Simulation summary

- Ge4S7Se (space group P3m1), (0001) biaxial strain, ε∥ = +3%, ε⊥ = 0: PBE+D3(BJ) (remark: doubtful: the gap is so narrow that the bands may be crossed or inverted) calculated band gap 0.08 eV
- AlBN2 (space group P3m1): rev-vdW-DF2 hole mass (harmonic mean over directions) 0.999 m_e
- rock salt sodium fluoride, uniaxial strain ε = -1% along [110]: vdW-DF-cx (remark: without LO-TO splitting) highest zone-center phonon 235 cm⁻¹; vs experiment: unstrained NaF (Fm-3m): highest zone-centre phonon 250.5 cm⁻¹
- PtPdAu2 (space group P2/m), +1.5% uniaxial strain along [001]: SevenNet-0 (machine-learned potential) energy relative to the unstrained cell 0.785 meV/atom, uniaxial stress, positive in tension 1.009 GPa
- LaNb2O8Y (space group C2): optB88-vdW calculated band gap 3.66 eV
- Ga4PAs3 (space group Amm2): HSE06 hybrid DFT calculated smallest direct gap 1.481 eV; vs experiment: Ga4PAs3 (alloy, F-43m): band gap 1.72 eV (film, photoluminescence)
- AsGa2N (space group P3m1): HSE03 calculated band gap 0.00 eV
- dibismuth tritelluride (Bi2Te3) (space group R-3m), ε_biax = +1% in the (0001) plane: PBE+D3(BJ) strain normal to the (0001) plane -1.060 %
- cubic BaTiO3 (space group Pm-3m): DFT (PBEsol) lowest optical phonon at the zone centre (negative if imaginary) -186.5 cm⁻¹, mean electronic relative permittivity 6.727, long-wavelength refractive index (mean over directions) 2.594, birefringence (extraordinary less ordinary index) 0.000; vs experiment: refractive index 2.4 (cubic perovskite, single crystal); BaTiO3 (P4mm): electronic permittivity 5.76 (square of refractive index), size of the birefringence 0.064 (single crystal, at 600 nm)
- zinc-blende BP (space group F-43m): r2SCAN meta-GGA calculated smallest direct gap 3.602 eV; vs experiment: BP (F-43m): smallest direct gap 4.25 eV (film, photo- and electroreflectance)
- CoMnNiPd (space group Pmm2): DFT (PBE) magnetic moment 1.55 μB per atom
- Al3As2P (space group P3m1): DFT-LDA volume 21.5 Å³ per atom
- Hg2Sn2S2TeSe (space group Pmm2): LAK density of states within about 0.4 eV of the Fermi level 0.302 states/eV per atom
- FeLaTe3 (space group Pm-3m): DFT (PBE) magnetic moment 0.56 μB per atom
- body-centered tetragonal zinc monoxide: PBEsol+D3 calculated smallest direct gap 1.000 eV; vs experiment: ZnO (wurtzite, P63mc): band gap 3.37 eV (bulk)
- Li3Si (space group Pm-3m): DFT (PBEsol) density 1.355 g/cm³, mean distance to the nearest neighbour 2.767 Å, lattice constant a 3.913 Å, mean distance from the Li site to its 12 nearest neighbours 2.767 Å
- iron monoselenide (FeSe) (space group Fm-3m): PET-OMat-S (machine-learned potential) (remark: not the ground state; doubtful: it includes the strain energy of another functional's geometry) energy relative to the P4/nmm structure 356.7 meV/atom
- MoNi2 (space group I4/mmm): DFT (PBE) density of states within about 0.2 eV of the Fermi level 0.791 states/eV per atom, mean Fermi velocity 1.812 10⁵ m/s
- AgB2C2Cu (space group P-3m1): DFT (PBEsol) density of states within about 0.2 eV of the Fermi level 0.172 states/eV per atom
- GePd6Si2 (space group P-6), uniaxial strain ε = +1% along [0001]: r2SCAN meta-GGA calculated band gap 0.00 eV
- Al6CoNi3 (space group P3m1): DFT (PBE) density of states within about 0.2 eV of the Fermi level 0.383 states/eV per atom
- Ge5N8Si (space group I-4): DFT (PBEsol) volume 11.1 Å³ per atom
- Al4AsGa4P7 (space group P3m1), uniaxial strain ε = -1% along [0001]: DFT (PBEsol) mean transverse strain 0.196 %
- TiNbRu4Al2 (space group P4/mmm): DFT (PBEsol) elastic constant C33 387.8 GPa, elastic constant C44 110.7 GPa, Poisson's ratio (Hill average) 0.299, longitudinal speed of sound in a polycrystal 6.603 km/s, transverse speed of sound in a polycrystal 3.536 km/s, elastic Debye temperature 487.9 K
- Au2Ga2SSe3 (space group P3m1): DFT-LDA (remark: doubtful: it includes the strain energy of another functional's geometry) formation energy -0.05 eV per atom
- chalcopyrite copper aluminium disulphide: MACE-MPA-0 (machine-learned potential) volume 18.8 Å³ per atom; vs experiment: volume 18.57 Å³/atom (diffraction)
- Co3Li2NiO8 (space group R3m), under an applied pressure of 4.5 GPa: DFT (PBE) lattice constant a 5.626 Å, lattice constant c 13.89 Å, density 4.937 g/cm³, mean distance to the nearest neighbour 1.863 Å, shortest distance from Li to its first shell of neighbours 1.886 Å, longest distance from Li to its first shell of neighbours 2.003 Å
- K6O7Si2 (space group P2_1/c), uniaxial strain ε = +0.8% along [010]: DFT (PBEsol) (remark: doubtful) hole mass (harmonic mean over directions) 7.506 m_e
- GaHgSeTe (space group P-6m2): PBE+D3(BJ) formation energy -0.17 eV per atom
- Sc3InN4 (space group C2/m): DFT (PBEsol) formation energy -1.48 eV per atom
- Al2HfO6Pb (space group I-42m): DFT (PBE) hole mass (harmonic mean over directions) 0.754 m_e
- Mo2NbS8W (space group P-6m2), under an applied pressure of 0.5 GPa: r2SCAN+rVV10+SOC volume 18.2 Å³ per atom